DFT results

| Crystal | Symmetry | Case | Method | Remark | Calculated band gap [eV] | expt. |
|---|---|---|---|---|---|---|
| AgCuIn₂ | P6̄m2 | - | r²SCAN | - | 0.00 | - |
| Ba₂SrTlO | P4/mmm | - | HSEsol | - | 0.00 | - |
| ordered Mg₀.₅Zn₀.₅O | R3m | - | evGW@r²SCAN | - | 4.36 | Mg0.5Zn0.5O (alloy, P63mc): band gap 4.5 eV (film) |
| TeAsCl | P3m1 | - | rev-vdW-DF2 | - | 1.01 | - |
| RbCuFeTe2 | I-4m2 | - | PBEsol+DMFT | not the ground state | 1.19 | - |
| Co₅CuIn₆ | Cmmm | - | HISS | - | 0.00 | - |
| CaMg₅As₄ | P3̄m1 | +1% biaxial strain in the (0001) plane | DFT-LDA | - | 0.78 | - |
| Ga₂TeSe₄ | C2/m | - | HSE06+D3 | - | 1.88 | - |
| RbBiSTe | R3m | - | DFT-LDA | - | 1.35 | - |
| Al4ZrTiO10 | Amm2 | - | HSE | - | 4.87 | - |
| Zr₄MoGe₃ | I4/mcm | - | HSE | - | 0.00 | - |
| SrMg₂P₂O₈ | P3̄ | - | HSE | - | 6.71 | - |
| 2H-BaNiO₃ | P6₃/mmc | -2% biaxial strain in the (0001) plane | HSE | - | 3.16 | - |
| MgNiSn₂O₆ | R3 | spins alternating (10-11) planes | HSE | - | 3.75 | - |
| Ti₂ZrSe₂Te₄ | P3m1 | +1.6% biaxial strain in the (0001) plane | HSE | - | 0.00 | - |
| SiCl₄ | I4̄3m | at 0.5 GPa | HSE06+D3 | - | 7.21 | - |